Computed values

HSE06 hybrid DFT predicts that Pb7SnS6Se2 (space group C2/m) (-1% biaxial strain in the (100) plane) has a lattice constant a of 14.20 Å, a unit cell dimension b of 4.197 Å, a lattice constant c of 14.55 Å, a crystal density of 7.459 g/cm³, a mean nearest-neighbour distance of 2.957 Å and a shortest bond length from Se to its first coordination sphere of 3.031 Å. BEEF-vdW predicts that MgCdZn2Te4 (space group I-4m2) has a mean density of states in a window of roughly ±0.2 eV centred on E_F of 0.476 states/eV per atom. PET-OMAD-S (machine-learned potential) predicts that Ti5WZn2 (space group I4/mmm) (remark: doubtful: the cell is unstable against strain in DFT) has a bulk modulus B_0 of 122 GPa. r2SCAN meta-GGA predicts that FeRe7 (space group #225) (remark: doubtful) has a bulk modulus B_0 of 346 GPa. LAK gives LaBaPSe (space group #160) a V/N of 33 A^3/atom. optB88-vdW predicts that Sn (space group #194) has a V/N of 38 A^3/atom. As measured, Sn (I41/amd) has a volume of 27.05 Å³/atom (diffraction). r²SCAN+D3(BJ)-ATM gives C6H9N3S2 (space group #4) (+2.4% biaxial strain in the (001) plane) a V/N of 12 A^3/atom. r2SCAN meta-GGA predicts that Al4Fe5Si (space group #123) has a mean density of states in a window of roughly ±0.2 eV centred on E_F of 0.622 states/eV per atom, a spin polarization near E_F of -56.70 % and a largest on-site spin moment of 1.007 μ_B. r2SCAN meta-GGA predicts that ordered Zn0.25Cd0.75S (space group #215) has a calculated VBM–CBM gap of 1.7 eV. GW (G₀W₀@PBE) gives S (space group #154) (at 1 GPa) a calculated VBM–CBM gap of 3.4 eV. When S (Fddd) at ambient pressure is measured, the band gap is 2.65 eV (direct). r2SCAN meta-GGA gives VInCaF6 (space group #149) a magnetic moment per atom of 0.2 μB/atom. r2SCAN meta-GGA predicts that W4Ti (space group #69) has a calculated VBM–CBM gap of 0.0 eV. r²SCAN+D3(BJ) predicts that ordered InSe0.5S0.5 (space group #160) has a direction-averaged hole mass m_h (harmonic mean) of 0.283 m₀. SG4 gives C4H9N5 (space group #15) (-1% biaxial strain in the (001) plane) a calculated minimum direct band gap of 5.173 eV. r2SCAN meta-GGA gives ordered Rb1.5K0.5CaPb (space group #6) a lattice constant a of 7.497 Å, a unit cell dimension b of 7.502 Å, a lattice constant c of 7.591 Å, a crystal density of 3.142 g/cm³, a mean nearest-neighbour distance of 3.543 Å and a conventional unit cell angle β of 102.1 degrees. r2SCAN meta-GGA predicts that CuNbO3 (space group R-3) has a V/N of 11 A^3/atom. Measurements on CuNbO3 (C2/m) find a volume of 13.54 Å³/atom (diffraction). HSE06+D3(BJ) predicts that As4Se2S3 (space group C2/c) (-2.4% uniaxial strain along [100]) (remark: doubtful) has a direction-averaged hole mass m_h (harmonic mean) of 0.424 m₀. r²SCAN-L gives IrNbTa (space group #69) a mean density of states in a window of roughly ±0.2 eV centred on E_F of 0.857 states/eV per atom. WC predicts that Ag2MgSiO4 (space group I-4) (at 2 GPa) has a V/N of 13 A^3/atom. HLE17 gives Sn3HfS3Se5 (space group P3m1) an absorption edge at α = 10 μm⁻¹ of 1.996 eV, a spectral reflectance at 589 nm of 32.54 %, a RI at 589 nm of 3.560, a k (589 nm) of 0.562, a RI at 193 nm of 2.027 and a k (193 nm) of 2.224. PET-OMat-S (machine-learned potential) predicts that ordered Hg0.25Zn0.75S0.25Se0.75 (space group #8) has a V/N of 24 A^3/atom. EAM (force field) gives Fe2PtNi9 (space group Cmmm) (+3% uniaxial strain along [001], other dimensions held) a strain energy per atom of 6.933 meV/atom and a uniaxial tensile stress (negative in compression) of 6.453 GPa. GLLB-SC gives ZnMg2BN3 (space group #194) (-1.5% biaxial strain in the (0001) plane) a calculated minimum direct band gap of 2.216 eV. HSE06 hybrid DFT predicts that Y2Al3Si2 (space group C2/m) has a mean density of states in a window of roughly ±0.2 eV centred on E_F of 0.257 states/eV per atom, a polycrystalline shear modulus in the Voigt-Reuss-Hill approximation of 73.53 GPa, a VRH Young's modulus of 173.9 GPa, an isotropic Poisson ratio (VRH) of 0.183, a polycrystalline longitudinal sound velocity of 6.940 km/s and a speed of sound (shear waves, polycrystal) of 4.324 km/s.